Simulation summary

formula & symmetry & system & method & mean atomic volume [A^3/atom] & observed \\
\hline
ordered GaP$_{0.4}$As$_{0.4}$Sb$_{0.2}$ & Cm & - & GFN1-xTB (tight binding) & 24 & - \\
B2 La3 Ni13 & P6/mmm & - & PBE & 13 & - \\
Ga4 In1 N6 Y1 & Cm & - & PBEsol & 13 & - \\
ordered PbSi$_{1.5}$Ge$_{2.5}$ & R3m & - & PET-MAD-S 1.6 (machine-learned potential) & 25 & - \\
Mn3 O8 Zn2 & C2/m & - & CHGNet 0.3.0 (machine-learned potential) & 11 & - \\
Au1 In1 Sn3 & Cc & -0.5% uniaxial strain along [001] & PBE & 26 & - \\
hexagonal close-packed Rh & - & at 3 GPa & MEAM (force field) & 14 & Rh (Fm-3m) at ambient pressure: volume 13.75 Å³/atom (diffraction) \\
C7 Si5 & C2 & - & PET-MAD-S 1.6 (machine-learned potential) & 10 & - \\
ordered Ga$_{0.25}$Al$_{0.75}$N & Cc & - & SevenNet-l3i5 (machine-learned potential) & 11 & - \\
Ga1 Nb1 O4 & P-4m2 & - & AM05 & 10 & Ga1 Nb1 O4 (C2): volume 12.59 Å³/atom (diffraction) \\
Nb1 O3 Pb1 & Pm-3m & -2.4% biaxial strain in the (001) plane & PBEsol & 13 & - \\
B7 In1 P8 & Pmm2 & - & PBE+D3(BJ) & 16 & - \\
C4 Hf6 N3 Nb1 & R3m & - & PBEsol & 12 & - \\
ordered Cd$_{0.5}$Zn$_{0.5}$S$_{0.5}$Se$_{0.5}$ & R3m & -1% biaxial strain in the (0001) plane & PBEsol+U & 23 & - \\
α-TeO$_2$ & - & - & PET-OMAD-S (machine-learned potential) & 15 & volume 14.66 Å³/atom (diffraction) \\
S2 Sn1 Te2 Ti1 & Pm & - & PBE+D3(BJ) & 25 & - \\